Computed values

Ba₅P₈ (No. 12); r²SCAN+SOC; electronic band gap at the r2SCAN+SOC level: 1.07 eV
KGa₂VO₆ (No. 15); r²SCAN+SOC; electronic band gap at the r2SCAN+SOC level: 3.36 eV
Cs₂PdTeS (No. 44); r²SCAN+SOC; electronic band gap at the r2SCAN+SOC level: 1.06 eV
Sn₃O₄ (No. 135); r²SCAN+SOC; electronic band gap at the r2SCAN+SOC level: 1.84 eV; vs measured: Sn3O4 (phase not stated): band gap = 2.9 eV (approximate value)
GeP (No. 36); r²SCAN+SOC; electronic band gap at the r2SCAN+SOC level: 0.98 eV; vs measured: GeP (C2/m): band gap = 0.9 eV
ScP₃O₉ (No. 9); r²SCAN+SOC; electronic band gap at the r2SCAN+SOC level: 5.81 eV
ZnBe₂S₃ (No. 43); r²SCAN+SOC; electronic band gap at the r2SCAN+SOC level: 3.53 eV
La₁₁Mn₃C₁₈ (No. 148); r²SCAN+SOC; electronic band gap at the r2SCAN+SOC level: 0.50 eV
Cs₂SiTe₄ (No. 12); r²SCAN+SOC; electronic band gap at the r2SCAN+SOC level: 1.47 eV
C12H12F4O8Zn (P-1); r²SCAN+SOC; electronic band gap at the r2SCAN+SOC level: 3.43 eV
ZrTiCo₂Sb₂ (No. 6); r²SCAN+SOC; electronic band gap at the r2SCAN+SOC level: 1.17 eV
C₁₅H₁₉ClN₂OS (No. 2); r²SCAN+SOC; electronic band gap at the r2SCAN+SOC level: 2.75 eV